DFT results

half-Heusler TiCoSb (F-43m), at 4 GPa | DFT (LDA) | volume: 16 Å³/atom
HfSiC2 (P-4m2) | vdW-DF-C09 | volume: 13 Å³/atom
fcc Sn | GFN1-xTB (tight binding) | volume: 20 Å³/atom; vs observed: Sn (I41/amd): volume = 27.06 Å³/atom (298 K, diffraction)
CuAl<sub>2</sub> (P4/mmm) | DFT-PBE | volume: 17 Å³/atom; vs observed: CuAl2 (I4/mcm): volume = 14.96 Å³/atom (diffraction)